ScAlN2 (space group P4/mmm, #123), +2.4% biaxial strain parallel to (001) by DD-r²SCANH -> calculated energy gap 1.9 eV
ScC2 (space group P6/mmm, #191) by HSE03 -> density of states within about 0.2 eV of the Fermi energy 0.256 states/eV per atom, average vF 8.126 10⁵ m/s
Cd2Zn3S2Se3 (space group R3m, #160), -1% biaxial strain parallel to (11-20) by DFT-PBEsol -> minimum optical phonon frequency ω_min at the Γ point (imaginary modes negative) 28.40 1/cm
ZnGaAlS2O2 (space group C2, #5), -1% biaxial strain parallel to (001) by B1WC -> calculated energy gap 2.6 eV
CuAu-ordered GaAlN2 by MN15 -> calculated Eg^dir 5.992 eV
In2GaNSb2 (space group P3m1, #156) by DFT-PBEsol -> Hill shear modulus 22.20 GPa, E_Hill 58.81 GPa, C11 82.43 GPa, C12 40.51 GPa, C13 36.45 GPa, C33 115.6 GPa
magnesium metasilicate post-perovskite by DFT-r2SCAN -> Hill shear modulus 129.7 GPa, E_Hill 326.7 GPa, ν_VRH 0.260, isotropic aggregate VP 9.857 km s⁻¹, polycrystalline transverse sound velocity 5.614 km s⁻¹ [experiment: MgSiO3 (Pbca): Poisson's ratio 0.215 (295 K, Voigt-Reuss-Hill average of measured elastic constants); MgSiO3 (Pnma): longitudinal speed of sound 11.03 km/s (isotropic average of Brillouin elastic constants); MgSiO3 (bridgmanite, Pnma): shear modulus 184.2 GPa; MgSiO3 (orthorhombic): transverse speed of sound 4.864 km/s (single crystal, 298 K, Hill average from single-crystal elastic constants, Brillouin scattering); MgSiO3 (phase not stated): Young's modulus 90 GPa (ceramic)]
SrGa2Si2 (space group P-3m1, #164) by DFT-PBEsol -> density of states within about 0.2 eV of the Fermi energy 0.204 states/eV per atom, unscreened plasma frequency along c 2.488 eV, (ρλ)_avg over directions 34.50 10⁻¹⁶ Ω m², basal-plane resistivity scaling figure of merit (ρ0λ) 30.23 10⁻¹⁶ Ω m², product of resistivity and electron mean free path along the c direction 48.07 10⁻¹⁶ Ω m²
Zr3SSeTe4 (space group P3m1), -1% biaxial strain in the (0001) plane by DFT (LDA) -> volume per atom 26 Å3/atom
B19 WIr (space group Pmma), +1.6% biaxial strain in the (001) plane, other dimensions held by DFT-r2SCAN (remark: without LO-TO splitting) -> top zone-centre optical mode 175 1/cm
Cs2CaI2Cl2 (space group I4/mmm) by r²SCAN+D3(BJ) (remark: doubtful: the cell and its end members may not have kept one structure) -> alloy formation enthalpy from the I4/mmm parent compounds Cs2CaI4 and Cs2CaCl4 84.08 meV/atom
ZnSe (space group R3m), +1% biaxial strain in the (0001) plane by PET-OMat-S (machine-learned potential) -> volume per atom 24 Å3/atom [experiment: unstrained ZnSe (F-43m): volume 22.76 Å³/atom (diffraction)]
Pb4GeSn3 (space group Cmm2, #35), +3.6% [001] uniaxial strain by DFT-PBEsol -> volume per atom 37 Å3/atom
monoclinic hafnia (space group P2_1/c, #14) by DD-PBE0 -> calculated energy gap 6.0 eV [experiment: band gap 5.8 eV (monoclinic)]
Ga3Al2BP6 (space group P3m1, #156) by BEEF-vdW -> electron effective mass m* 0.20 m_0
Al5P3Sb2 (space group I-4m2, #119) by DFT-PBEsol -> electron effective mass m* 0.38 m_0
Sn2Bi2Te5 (space group Cm, #8) by DFT-r2SCAN -> volume per atom 35 Å3/atom
CdZn3Te4 (space group P-4m2), -1.6% biaxial strain in the (001) plane by r²SCAN+D3(BJ) -> calculated energy gap 1.5 eV
RbTaSe2 (space group P-6m2, #187) by PET-OMat-S+D3(BJ) (machine-learned potential) -> volume per atom 23 Å3/atom
Sn2TiS2Se4 (space group P-3m1, #164) by CAM-B3LYP -> calculated energy gap 3.2 eV
MgZrCu4 (space group F-43m, #216) by DFT-r2SCAN -> λ 0.181, electronic mean free path at room temperature 10.88 nm
WCl6 (space group R-3), at 4 GPa by rev-vdW-DF2 -> minimum optical phonon frequency ω_min at the Γ point (imaginary modes negative) 107.3 1/cm
B4NP2As (space group Pm, #6) by GFN1-xTB (tight binding) -> θD from the mean sound velocity 788.1 K
cesium magnesium bromide (space group P6_3/mmc, #194), at the lattice parameters of CsMgI3 by DFT-PBEsol (remark: without LO-TO splitting) -> top zone-centre optical mode 283 1/cm
HfRh2Ga (space group I4/mmm, #139) by DFT-r2SCAN -> phonon contribution to the basal-plane electrical resistivity at room temperature 63.29 uOhm cm, phonon-induced electrical resistivity in the c direction at room temperature 6.162 uOhm cm, λ 0.273, electronic mean free path at room temperature 13.34 nm
VWSi2C4 (space group P3m1, #156), at the lattice parameters of NbWSi2C4 by DFT-HSE06 -> density of states within about 0.2 eV of the Fermi energy 0.240 states/eV per atom
NaInSe2 (space group R3m, #160) by DFT-PBEsol -> calculated energy gap 1.0 eV
La2Rh (space group R-3m) by DFT-HSE06 (remark: doubtful: it relaxed to a cell whose proportions differ from the given one's by over 8%) -> E_form -0.7 eV per atom
Ti3TaSe6Te2 (space group P2/m, #10), at the lattice parameters of Hf3TaSe6Te2 by MS-B86bl -> density of states within about 0.4 eV of the Fermi energy 0.506 states/eV per atom
K3NaSe2 (space group P-4m2, #115) by optB88-vdW -> electron effective mass m* 0.29 m_0
Ba2N2Cl (space group C2/c, #15) by PET-OMAD-S (machine-learned potential) -> minimum optical phonon frequency ω_min at the Γ point (imaginary modes negative) 57.40 1/cm
Nb8V (space group I4/mmm, #139) by rev-vdW-DF2 -> calculated energy gap 0.0 eV